Simulation summary

When PbSnSeTe [P4/mmm] is calculated with r2SCAN, the V/N is 31.1 A^3/atom.
When SbGa2As3 [Imm2] is calculated with PBE, the V/N is 26.0 A^3/atom.
When SnGe4Te5 [Cm] (+1.2% biaxial strain in the (001) plane) is calculated with PET-OMat-S (machine-learned potential), the V/N is 29.8 A^3/atom.
We ran SevenNet-0 (machine-learned potential) on ScMn2AlAs [I4mm] and found that its V/N is 15.8 A^3/atom.
We ran PET-OMAD-S (machine-learned potential) on ZrSi3C2Ge2 [R3m] (at 10 GPa) and found that its V/N is 13.8 A^3/atom.
When In2TeP [R-3m] is calculated with PBE, the V/N is 25.5 A^3/atom.
When rock-salt YSe [Fm-3m] (2 GPa) is calculated with r2SCAN, the V/N is 23.4 A^3/atom. Experimentally, YSe (Fm-3m) at ambient pressure has a volume of 23.19 Å³/atom (diffraction).
When NbW2Mo3 [C2/m] (+1.6% biaxial strain in the (010) plane) is calculated with PET-MAD-S 1.6 (machine-learned potential), the V/N is 16.5 A^3/atom.
We ran PBE+D3(BJ) on SnMoS4 [Cm] (uniaxially strained by +1.6% along [010]) and found that its V/N is 19.8 A^3/atom.
We ran PBE+D3(BJ) on Sb4S3Te3 [C2/m] (uniaxially strained by +2.4% along [001]) and found that its V/N is 28.5 A^3/atom.
When Zn2SSe [P-4m2] is calculated with PBEsol, the V/N is 20.7 A^3/atom.
When Sr3VO4 [Pm-3m] is calculated with r2SCAN, the V/N is 15.5 A^3/atom.
When Al3InN4 [Pm-3m] is calculated with PBE, the V/N is 9.8 A^3/atom.
When HfTiGe2Si2 [C2] is calculated with SevenNet-0 (machine-learned potential), the V/N is 16.0 A^3/atom.
We ran MACE-MPA-0 (machine-learned potential) on Zn2SeTe [R-3m] and found that its V/N is 21.5 A^3/atom.
We ran PBEsol on Pb2SSe [P4/mmm] and found that its V/N is 27.0 A^3/atom.
We ran PBEsol on WMoRu2Co4 [Amm2] (under biaxial strain of +2% in the (001) plane) and found that its V/N is 12.4 A^3/atom.
When InGa7PAs7 [Cm] (+1% biaxial strain in the (001) plane) is calculated with MACE-MPA-0+D3(BJ) (machine-learned potential), the V/N is 23.6 A^3/atom.
When ZrCrN2 [P4/mmm] is calculated with MACE-MPA-0 (machine-learned potential), the V/N is 10.7 A^3/atom.
We ran PET-MAD-S 1.6+D3(BJ) (machine-learned potential) on SnHfO4 [P-421m] and found that its V/N is 12.2 A^3/atom.
When NbMnIrNi [Pmm2] is calculated with PBEsol, the V/N is 13.5 A^3/atom.
We ran PBE on LaPd3Se4 [Pm-3n] (under biaxial strain of -1.5% in the (110) plane) and found that its V/N is 22.3 A^3/atom.
When Ca2SbH [P-6m2] (6 GPa) is calculated with LDA, the V/N is 27.4 A^3/atom.
When KO4Cl [F-43m] (4.5 GPa) is calculated with r2SCAN, the V/N is 14.8 A^3/atom. Measurements on KO4Cl (F-43m) at ambient pressure find a volume of 17.37 Å³/atom (diffraction).
When W3VS8 [Imm2] is calculated with LDA, the V/N is 16.6 A^3/atom.
We ran PBEsol on Y2GaN3 [P3m1] and found that its V/N is 15.7 A^3/atom.
We ran PET-OMat-S (machine-learned potential) on NiZnAl2 [P2_1/m] (under biaxial strain of +2% in the (010) plane) and found that its V/N is 14.5 A^3/atom.
When Cs2Pb2H3Br3 [Pmm2] is calculated with PBEsol, the V/N is 33.8 A^3/atom.
We ran r2SCAN on LaY [P-6m2] (at 4 GPa) and found that its V/N is 31.8 A^3/atom.
When GaAlN2 [Pmn2_1] (under biaxial strain of -0.8% in the (001) plane) is calculated with PBE, the V/N is 11.1 A^3/atom.
We ran rSCAN on Sc2AlN3 [P-3m1] (+2% uniaxial strain along [1-100]) and found that its V/N is 10.5 A^3/atom.
When PtNiAgCu5 [Pmm2] is calculated with PBE, the V/N is 13.0 A^3/atom.